DFT results

Crystal, Symmetry, Case, Theory, Remark, Highest Γ-point phonon frequency [cm^-1], experiment
Ir2SbAsSe2, P21, -, PBEsol, without LO-TO splitting, 259, -
Cd4Hg2STe5, P3m1, -1% biaxial strain in the (0001) plane, Stillinger-Weber (force field), without LO-TO splitting, 315, -
half-Heusler lithium zinc nitride, -, -, AM05, without LO-TO splitting, 527, -
rhombohedral HgZn4S4Te, R3m, -, Stillinger-Weber (force field), without LO-TO splitting, 447, -
cubic C (carbon), Fd-3m, -, LDA, without LO-TO splitting, 1320, "highest zone-centre phonon = 1332 cm⁻¹ (diamond, single crystal, T2g, Raman)"
HfTi3Si2C6, P3m1, +1.5% biaxial strain in the (0001) plane, r²SCAN, without LO-TO splitting, 807, -
cubic Sr6HfO8, Fm-3m, -, PBEsol, without LO-TO splitting, 575, -
hexagonal ZrWSe2Te2, P-6m2, -, r2SCAN+rVV10, without LO-TO splitting, 289, -
tetragonal LaAu5Zn, I-4m2, -, PBEsol, without LO-TO splitting, 182, -
rhombohedral SnPbTe2, R-3m, -, r²SCAN, without LO-TO splitting, 109, "Pb0.5Sn0.5Te (alloy, cubic rocksalt, Fm-3m): highest zone-centre phonon = 29.04 cm⁻¹ (5 K, inelastic neutron scattering)"
tetragonal CaAgCuSi2, I-4m2, under 4.5 GPa pressure, r²SCAN, without LO-TO splitting, 469, -
tetragonal CaTi2Pt2, I4/mmm, fixed CaZr2Pt2 cell, PBEsol, without LO-TO splitting, 234, -
triclinic CaAlGa3O7, P1, uniaxial strain ε = -1% along [010], PBEsol, without LO-TO splitting, 852, -
trigonal SrSi2 (strontium disilicide), P-3m1, -, PBEsol, without LO-TO splitting, 417, -
trigonal Co2AgAl, P3m1, uniaxial strain ε = +1% along [1-100], EAM (force field), without LO-TO splitting, 295, -
Hf2TiRh9, P-3m1, -, PET-OMAD-S (machine-learned potential), without LO-TO splitting, 233, -